Task: estimate the SCAN result for Li2SbAsO6 in R-3, #148 (R-3 site ordering, fraction of unlike pairs = 100%).
Answer: cell volume per atom 10.4 Å³ per atom

Q: What does PBEsol give for ZrGeSi2O8 in C2/m, #12?
A: The cell volume per atom is 9.5 Å³ per atom.

Q: What does TPSS give for RuNiAl2 in P4mm?
A: The cell volume per atom is 12.7 Å³ per atom.

Q: What does rigid-ion Morse (force field) give for rutile TiO2 in P42/mnm (+1.2% biaxial strain in the (110) plane)?
A: The cell volume per atom is 10.7 Å³ per atom.
In experiments on unstrained TiO2 (P42/mnm), the volume is 10.39 Å³/atom (diffraction).

Q: What does PET-OMat-S (machine-learned potential) give for MgZn3O4 in Cm, #8?
A: The cell volume per atom is 12.4 Å³ per atom.

Q: What does PBE give for MoSiC2 in P-4m2, #115 ((001)-plane biaxial strain: +3%)?
A: The cell volume per atom is 12.2 Å³ per atom.

Task: estimate the PBE result for Na2TaNbO6 in R-3.
Answer: cell volume per atom 12.2 Å³ per atom

Q: What does PBE give for AuGaSe2 in I-42m, #121?
A: The cell volume per atom is 33.7 Å³ per atom.

Q: What does PET-OMat-S (machine-learned potential) give for cotunnite-type MgH2?
A: The cell volume per atom is 8.3 Å³ per atom.
Measurements on MgH2 (P42/mnm) find a volume of 10.27 Å³/atom (diffraction).

Q: What does PBE+D3(BJ) give for ZnGeN2 in P-6m2, #187?
A: The cell volume per atom is 12.9 Å³ per atom.
As measured, ZnGeN2 (Pna21) has a volume of 11.40 Å³/atom (diffraction).

Q: What does MACE-MPA-0 (machine-learned potential) give for cubic PbZrO3 in Pm-3m, #221?
A: The cell volume per atom is 14.9 Å³ per atom.
Experimentally, PbZrO3 (Pbam) has a volume of 14.25 Å³/atom (300 K, diffraction).

Q: What does RPBE give for SiGe in C2/c, #15?
A: The cell volume per atom is 22.9 Å³ per atom.

Task: estimate the MACE-MPA-0 (machine-learned potential) result for Co2AgPd in P-6m2, #187 (ε_[1-100] = +1.6%, uniaxial).
Answer: cell volume per atom 14.1 Å³ per atom

Q: What does PET-MAD-S 1.6 (machine-learned potential) give for PtAs2 in Pa-3?
A: The cell volume per atom is 18.2 Å³ per atom.
When it is measured, the volume is 17.70 Å³/atom (diffraction).

Task: estimate the PBEsol result for Ti3CoNi4Si4 in Pm, #6.
Answer: cell volume per atom 12.3 Å³ per atom

Task: estimate the PBEsol result for Y3Al2InN6 in P31m.
Answer: cell volume per atom 14.8 Å³ per atom

Task: estimate the CHGNet 0.3.0 (machine-learned potential) result for B2 ZrRu.
Answer: cell volume per atom 17.6 Å³ per atom
Experiment gives ZrRu (Pm-3m) a volume of 17.16 Å³/atom (diffraction).

Q: What does PBEsol give for BaCaTi2O6 in P4/mmm, #123?
A: The cell volume per atom is 12.0 Å³ per atom.

Q: What does PET-OMat-S (machine-learned potential) give for halite (NaCl) (ε_[111] = -1.5%, uniaxial)?
A: The cell volume per atom is 22.9 Å³ per atom.
As measured, unstrained NaCl (Fm-3m) has a volume of 22.43 Å³/atom (298 K, diffraction).

Task: estimate the MACE-MPA-0+D3(BJ) (machine-learned potential) result for Cu2O in Pn-3m (+0.75% uniaxial strain along [001]).
Answer: cell volume per atom 12.8 Å³ per atom
Measurements on unstrained Cu2O (Pn-3m) find a volume of 12.97 Å³/atom (diffraction).

Q: What does rigid-ion Morse (force field) give for GeSiO4 in Cmmm, #65 (ε_[100] = +1%, uniaxial)?
A: The cell volume per atom is 8.9 Å³ per atom.

Task: estimate the MEAM (force field) result for CoFe2 in Fmmm, #69 ((001)-plane biaxial strain: -3%).
Answer: cell volume per atom 11.1 Å³ per atom

Task: estimate the PBE result for TiMoN2 in P3m1, #156.
Answer: cell volume per atom 9.9 Å³ per atom

Task: estimate the PBEsol result for MnTe in P63/mmc.
Answer: cell volume per atom 22.1 Å³ per atom
Experiment gives MnTe (Fm-3m) a volume of 26.73 Å³/atom (diffraction).

Q: What does SevenNet-0 (machine-learned potential) give for K2SeO in P-6m2, #187?
A: The cell volume per atom is 28.1 Å³ per atom.

Q: What does PET-OMAD-S (machine-learned potential) give for Ta3WSi4C8 in I-4m2?
A: The cell volume per atom is 12.0 Å³ per atom.

Task: estimate the rigid-ion Morse (force field) result for tetragonal GeO2.
Answer: cell volume per atom 9.4 Å³ per atom
In experiments on it, the volume is 9.26 Å³/atom (diffraction).

Task: estimate the PBE result for Na3WN3 in Cc, #9.
Answer: cell volume per atom 15.7 Å³ per atom
When Na3WN3 (Cc) is measured, the volume is 15.37 Å³/atom (293 K, diffraction).

Task: estimate the PET-OMat-S (machine-learned potential) result for NbW2 in P-3m1, #164.
Answer: cell volume per atom 16.8 Å³ per atom

Task: estimate the PBEsol result for Au2In in P63/mmc, #194.
Answer: cell volume per atom 18.6 Å³ per atom

Task: estimate the PBEsol result for Ta3SbN4O4 in Cm.
Answer: cell volume per atom 13.6 Å³ per atom

Q: What does MACE-MPA-0 (machine-learned potential) give for Cs2AgTaS4 in Fddd, #70?
A: The cell volume per atom is 34.5 Å³ per atom.
Experiment gives it a volume of 32.40 Å³/atom (diffraction).